1. PbSnO<sub>3</sub> (#62): DFT (PBEsol) lowest optical phonon at the zone centre (negative if imaginary) 42.81 cm⁻¹
2. B11 AgTi: mBEEF (remark: doubtful: it includes the strain energy of another functional's geometry) formation energy -0.09 eV per atom; vs measured: formation enthalpy -3.199 kJ/mol, or -0.01658 eV/atom (powder, direct synthesis calorimetry)
3. MoF<sub>5</sub> (#15): r2SCAN meta-GGA magnetic moment 0.17 μB per atom
4. PtZr<sub>2</sub>S<sub>3</sub>Se<sub>3</sub> (#156): r²SCAN+D3(BJ) volume 22.7 Å³ per atom
5. IrRhZnSi (#216): AM05 density of states within about 0.2 eV of the Fermi level 0.460 states/eV per atom, mean Fermi velocity 3.965 10⁵ m/s
6. Rb4Br3I (Cmmm): r2SCAN meta-GGA theoretical band gap 4.48 eV
7. La<sub>6</sub>MnZnN<sub>2</sub> (#139), (110) plane strained biaxially by -2.4%: MACE-MPA-0 (machine-learned potential) volume 24.1 Å³ per atom
8. Ga<sub>3</sub>BN<sub>4</sub> (#215): r2SCAN meta-GGA highest zone-centre vibration of the computed cell 747.6 cm⁻¹, energy of mixing from BN and GaN in the F-43m structure 205.3 meV/atom
9. Cd<sub>5</sub>S<sub>3</sub>SeTe (#160): HSE06 hybrid DFT electron effective mass 0.13 electron masses
10. MgCdS2 (P3m1): HSE06+BSE refractive index at 589 nm with excitons 2.513
11. Rb<sub>2</sub>H<sub>2</sub>Te (#15), (100) plane strained biaxially by -0.8%: mBEEF volume 31.9 Å³ per atom
12. Mg<sub>2</sub>ZnSSe<sub>2</sub> (#156), at the lattice parameters of Cd<sub>2</sub>ZnSSe<sub>2</sub>: r2SCAN meta-GGA theoretical band gap 2.23 eV